First-principles data

When Sr6Bi2O11 (space group P1) is calculated with DFT (r2SCAN), the Bi 6s electron count per atom (filled states) is 1.0, the VBM-referenced center of mass of the occupied Bi 6s partial DOS is -8.10 eV, the Bi 6p electron count per atom (filled states) is 1.1, the VBM-referenced center of mass of the occupied Bi 6p partial DOS is -3.33 eV, the O 2p electron count per atom (filled states) is 5.2 and the VBM-referenced center of mass of the occupied O 2p partial DOS is -1.36 eV.
When PtCrGeO6 (space group P42nm) is calculated with DFT (r2SCAN), the cell volume per atom is 10 Å^3/atom.
When Cu2V6O15 (space group P-1) is calculated with r²SCAN+U, the elastic tensor component C45 is 0.0 GPa, the elastic tensor component C46 is -1.7 GPa and the elastic tensor component C56 is -3.1 GPa.
When PdAuGa4 (space group P4/mmm) is calculated with DFT (r2SCAN), the free-carrier plasma energy without interband screening is 7.89 eV, the minimum principal-axis bare plasma energy ħω_p,min is 7.77 eV, the energy of the lowest plasmon mode is 14.54 eV, the localised surface plasmon Q factor (−ε_1/ε_2) for 633 nm light is 0.81, the opaque-surface solar absorptance α_sol is 25 % and the daylight transmittance of a 10 nm film is 29 %.
We ran DFT (r2SCAN) on Sr3PtAu (space group P21/c) and found that its Fermi-level DOS including spin-orbit effects is 0.55 per eV per atom.
We ran r²SCAN+rVV10 on RbKTe5 (space group Cm) and found that its energy separation between the two highest valence bands is 0.94 eV.
When DyFe4Al8 (space group I4/mmm) is calculated with DFT (r2SCAN), the σ_abs/V for a small spherical nanoparticle in water at λ = 400–700 nm is 15 μm²/μm³ and the σ_abs/V for a small spherical nanoparticle in water at λ = 700–1350 nm is 5.6 μm²/μm³.
We ran r²SCAN+U on NaNi(SO4)2 (space group P-3) and found that its electron effective mass is 3.50 m_e.
We ran r²SCAN shifted to the HSE06 gap on TlAlF4 (space group P4/mmm) and found that its direct absorption edge (α = 1 μm⁻¹) is 5.53 eV, its computed offset of the absorption onset above the band gap is 0.06 eV, its direct absorption edge (α = 10 μm⁻¹) is 5.58 eV, its direct optical absorption coefficient α at λ = 589 nm is 0.00 per μm and its photovoltaic efficiency limit of a 0.5 μm film from direct optical transitions is 0.0 %.
We ran DFT (r2SCAN) on Cs2Ru(NO)(C2O4)Cl3 (space group P-1) and found that its hole effective mass at 9° from the a axis is 32 m_e.
We ran DFT (r2SCAN) on Sc5SiTe4 (space group I4/m) and found that its elastic tensor component C16 is 8.0 GPa.
We ran r²SCAN+rVV10 on BaLaAlTe4 (space group P21/m) and found that its heat of formation is -1.5 eV per atom.
When Ho(SeO3)F (space group P21/c) is calculated with DFT (r2SCAN), the F 2p electron count per atom (filled states) is 5.6 and the VBM-referenced center of mass of the occupied F 2p partial DOS is -3.44 eV.
When NbPd14Au (space group P4/mmm) is calculated with DFT (r2SCAN), the ε_2 at 3 eV excluding the intraband (Drude) term is 13 and the ε_2 at 5 eV excluding the intraband (Drude) term is 5.6.
We ran DFT (r2SCAN) on Mg6RhPt2 (space group P-3m1) and found that its free-carrier plasma energy without interband screening is 5.22 eV, its minimum principal-axis bare plasma energy ħω_p,min is 4.97 eV, its energy of the lowest plasmon mode is 13.51 eV, its localised surface plasmon Q factor (−ε_1/ε_2) for 633 nm light is 0.56, its opaque-surface solar absorptance α_sol is 33 % and its daylight transmittance of a 10 nm film is 31 %.
We ran DFT (r2SCAN) on Sc6TiRh5 (space group Cmmm) and found that its Sc 3d partial density of states at the Fermi level per eV per Sc atom is 0.30, its Ti 3d partial density of states at the Fermi level per eV per Ti atom is 0.47 and its Rh 4d partial density of states at the Fermi level per eV per Rh atom is 0.18.
We ran DFT (r2SCAN) on Ba2TaN3 (space group Cmce) and found that its electron effective mass along [100] is 0.58 m_e, its m_e* along c is 0.74 m_e and its electron effective mass m_e* along the b direction is 2.0 m_e.
When LaGaF6 (space group Fm-3m) is calculated with hybrid DFT (HSE06), the computed direct band gap is 8.95 eV and the computed E_gap with SO coupling is 8.91 eV.
We ran r²SCAN+U on Dy2Cu(SO4)2(TeO3)2 (space group P-1) (remark: 4f levels left out) and found that its computed electronic band gap is 2.7 eV.
When AcZn2AlSi (space group Imm2) is calculated with DFT (r2SCAN), the spectral reflectance R(λ) at 450 nm is 60 %, the spectral reflectance R(λ) at 550 nm is 54 %, the spectral reflectance R(λ) at 633 nm is 53 % and the spectral reflectance R(λ) at 650 nm is 53 %.
We ran DFT (r2SCAN) on La3NiSiS7 (space group P1) and found that its elastic tensor component C44 is 34.8 GPa, its elastic tensor component C55 is 31.4 GPa, its elastic tensor component C66 is 33.8 GPa, its elastic tensor component C14 is -0.4 GPa, its elastic tensor component C15 is -0.4 GPa and its elastic tensor component C16 is -0.3 GPa.
When BaZr4Se8 (space group R-3m) is calculated with r²SCAN+rVV10, the σ_abs/V for a small spherical nanoparticle in water at λ = 400–700 nm is 14 μm²/μm³ and the σ_abs/V for a small spherical nanoparticle in water at λ = 700–1350 nm is 9.0 μm²/μm³.
When BaSeO3 (space group P21/c) is calculated with hybrid DFT (HSE06), the computed electronic band gap is 5.6 eV.
When AlAsO4 (space group P3121) is calculated with DFT (r2SCAN), the pressure derivative of the band gap is 48.9 meV/GPa, the computed change in band gap per unit volumetric strain is -1.67 eV, the computed direct band gap deformation potential ∂E_g,dir/∂ln V is -1.98 eV and the bulk modulus −V(∂P/∂V) is 34.2 GPa. In the lab, AlAsO4 (P3121) shows a bulk modulus of 36 GPa (low-quartz type, single crystal, single-crystal X-ray diffraction in diamond-anvil cell).
We ran DFT (r2SCAN) on La2Au3Al6 (space group P-62m) and found that its elastic tensor component C11 is 151 GPa, its elastic tensor component C12 is 55.9 GPa, its elastic tensor component C13 is 78.4 GPa, its elastic tensor component C33 is 107 GPa and its elastic tensor component C44 is 37.3 GPa.
When Zr4PtAu (space group P4/mcc) is calculated with DFT (r2SCAN), the bulk resistivity times mean free path along the axis where the product is largest is 26.2 ×10⁻¹⁶ Ω m².
We ran DFT (r2SCAN) on ScMg2Pt (space group Cmcm) and found that its spectral reflectance R(λ) at 450 nm is 50 %, its spectral reflectance R(λ) at 550 nm is 56 %, its spectral reflectance R(λ) at 633 nm is 60 % and its spectral reflectance R(λ) at 650 nm is 61 %.
When Cr2PdPt6 (space group C2/m) is calculated with DFT (r2SCAN), the Fermi-level DOS including spin-orbit effects is 1.11 per eV per atom.
We ran r²SCAN+rVV10 on Cs2TlInBr6 (space group P21/c) and found that its shortest In–Br distance is 2.69 angstrom, its shortest Tl–Br distance is 3.14 angstrom and its shortest Cs–Br distance is 3.62 angstrom.
When TiNbGa6 (space group P4/mmm) is calculated with DFT (r2SCAN), the Ga 4p electron count per atom (filled states) is 2.1 and the barycentre of the filled part of the Ga 4p band referenced to the Fermi energy is -4.14 eV.
When Ni2CoSe4 (space group Imma) is calculated with DFT (r2SCAN), the plasma energy ħω_p is 3.03 eV, the Fermi-surface rms average of v_F is 3.84 ×10⁵ m/s, the ρ_0λ product is 21.6 ×10⁻¹⁶ Ω m², the lowest plasma frequency ω_p is 2.98 eV, the plasma frequency along the direction where it is highest is 3.11 eV and the product of resistivity and electron mean free path along the most favourable axis is 21.1 ×10⁻¹⁶ Ω m².
We ran DFT (r2SCAN) on BaMgAgSn2 (space group I-4m2) and found that its plasma energy ħω_p is 3.92 eV, its Fermi-surface rms average of v_F is 8.06 ×10⁵ m/s, its ρ_0λ product is 26.2 ×10⁻¹⁶ Ω m², its lowest plasma frequency ω_p is 3.29 eV, its plasma frequency along the direction where it is highest is 4.20 eV and its product of resistivity and electron mean free path along the most favourable axis is 23.6 ×10⁻¹⁶ Ω m².